At the DFT (r2SCAN) level, rock-salt CaS (space group Fm-3m) (remark: without LO-TO splitting) shows a highest phonon wavenumber at q = 0 (without LO–TO splitting) of 228 cm⁻¹. When it is measured, the highest zone-centre phonon is 229 cm⁻¹ (single crystal, infrared reflection).